(C6H8N4)Cl2 (C2/m): theory against experiment

Volume
- calculated, r²SCAN+rVV10: 10.98 Å³/atom
- expt.: 11.60 Å³/atom (293 K, diffraction)